[optPBE-vdW] brookite titanium dioxide [Pbca], shear strain of +5.4% between the [001] and [100] directions: calculated E_g = 2.3 eV [measured: unstrained TiO2 (brookite, Pbca): band gap 3.2 eV]
[GW (G0W0 from r2SCAN)] Zn5STe4 [Imm2]: calculated E_g = 2.2 eV
[DFT (PBEsol)] NbWCo6 [P-3m1]: calculated E_g = 0.0 eV
[DFT (PBEsol)] TaNb3As2P2 [Cm], +2.25% biaxial strain in the (001) plane, other dimensions held: calculated E_g = 0.0 eV
[AM05] YAuZn [Pnma]: calculated E_g = 0.0 eV
[SCAN] Al2GaP2As [I4mm]: calculated E_g = 0.0 eV
[PBE0] Li2SnGeTe4 [Cm]: calculated E_g = 1.8 eV
[HSE06 hybrid DFT] L12 uranium trialuminide, under uniaxial strain of +2.25% in the [001] direction, other dimensions fixed (remark: not the ground state): calculated E_g = 0.0 eV [measured: unstrained UAl3 (Pm-3m): band gap 0 eV (a metal, no gap)]
[HISS] Co2Pt7 [P-31m]: calculated E_g = 0.0 eV
[HSE06+D3(BJ)] GaBNP [Cmm2]: calculated E_g = 1.3 eV
[RS-DDH+SOC] BiCuO2 [R-3m]: calculated E_g = 1.4 eV
[HSE06 hybrid DFT] SrAl2O4 [P21], -0.5% biaxial strain in the (010) plane: calculated E_g = 6.0 eV [measured: unstrained SrAl2O4 (P21): optical gap 6.5 eV (onset of fundamental absorption in VUV spectra)]
[LAK] germanium carbide [P3m1]: calculated E_g = 2.7 eV
[HSE06+D3] C2H8Cl2N4S2Zn [P-1]: calculated E_g = 5.1 eV
[HSE06 hybrid DFT] Fe2CoAlC [P4/mmm]: calculated E_g = 0.0 eV
[PBEsol+DMFT] CrCo4Ga3 [P4/mmm], pressure: 12 GPa: calculated E_g = 0.0 eV
[PBEsol+SOC] TiMo2Cu [P4mm]: calculated E_g = 0.0 eV
[DFT (PBEsol)] LaPd2SbAs [P4/nmm]: calculated E_g = 0.0 eV
[r2SCAN+rVV10] Ti8NiHg3 [P4/mmm]: calculated E_g = 0.0 eV
[HSE06 hybrid DFT] ordered CdS0.4Se0.6 [I4/mmm], uniaxial [001] strain of -2.4%: calculated E_g = 0.5 eV
[HSE06 hybrid DFT] RuCo3NiAg3 [P1], P1 order with 43% unlike pairs: calculated E_g = 0.0 eV
[r2SCAN meta-GGA] Pt3Pd2In [Fddd], at 10 GPa: calculated E_g = 0.0 eV
[r2SCAN meta-GGA] KLaZrSnO6 [P-421m]: calculated E_g = 3.6 eV
[r2SCAN+SOC] Sc2Rh4Au2B [I4/mmm]: calculated E_g = 0.0 eV